DFT results

Compound	Symmetry	experiment	Theory	Cell volume per atom [Å^3/atom]
kappa-aluminum oxide	-	volume = 8.97 Å³/atom (diffraction)	r2SCAN meta-GGA	9
AgTiF6	P-1	volume = 14.10 Å³/atom (diffraction)	HSE06 hybrid DFT	16
ordered Cd₀.₈Zn₀.₂Se	R3m	-	r2SCAN+rVV10	27
Ba3IrAu	R3	-	optB86b-vdW	33
Ni₆H	P3̄m1	-	r2SCAN meta-GGA	9
SrAgSF	P4/nmm	-	HSE06 hybrid DFT	19
Cu₂NiSiO₅	C2/c	-	r2SCAN+U	11
Tl₂Cu₃GaSe₄	C222	-	r2SCAN+rVV10	22